We ran revTPSS on PtNiAl2 in Pm-3m (remark: doubtful: it includes the strain energy of another functional's geometry) and found that its energy difference ΔE with respect to the Fm3̄m ordered configuration is 12.04 meV per atom.

We ran HSE06 on ScKTe₄ in P4/nbm (at the lattice parameters of KGdTe₄) and found that its computed band gap Eg is 0.4 eV.

When VGaO₄ in Cmmm is calculated with PBEsol, the CBM effective mass is 0.72 m_0.

When scheelite-type WBaO₄ (shear strain of +2.25% between the [001] and [110] directions) is calculated with r2SCANh, the computed band gap Eg is 6.1 eV.

When Bi₂ScZr₃La₄Sb₂ in C2 is calculated with PET-OMat-S (machine-learned potential), the E_f is -0.7 eV/atom.

Experiment gives V4O9 (Pnma) a = 17.926, b = 3.631, c = 9.396 Å (diffraction, on the paper's own axes) and a density of 3.77 g/cm³ (orthorhombic, X-ray density). We ran r2SCAN on V₄O₉ in Pnma and found that its unit cell dimension a is 17.47 Å, its cell length b is 3.620 Å, its cell length c is 9.516 Å, its crystal density is 3.837 g/cm³, its mean distance to the closest neighbouring atom is 1.734 Å and its minimum first-shell coordination distance d_min of O is 1.640 Å.

When Cd₃V in Pm3̄m is calculated with LDA (remark: not the ground state; doubtful: the cells may be in different spin or electronic states, so their differences needn't come from the stated change), the net magnetization is 0.3 μB per atom.

We ran HSE06 on Sr3LaRuZnO8 in Amm2 (+0.8% biaxial strain in the (100) plane) and found that its largest atomic spin magnetic moment is 2.116 Bohr magnetons.

When SrGa2 in P6/mmm (+1.5% uniaxial strain along [1-100]) is calculated with r2SCAN, the volume per atom is 26 Å3/atom.

When LiMgAl4 in F-43m is calculated with MACE-MPA-0 (machine-learned potential), the longitudinal wave velocity of the polycrystalline aggregate is 6.368 km s⁻¹, the transverse sound velocity vt of the polycrystalline aggregate is 3.436 km s⁻¹ and the Debye temperature from elastic wave velocities is 430.8 K.

When CS₂ in Pa3̄ (-0.8% equibiaxial strain in (001)) is calculated with LDA, the computed band gap Eg is 3.3 eV.

We ran TM on Fe₂USi₂ in I4/mmm and found that its net magnetization is 0.2 μB per atom.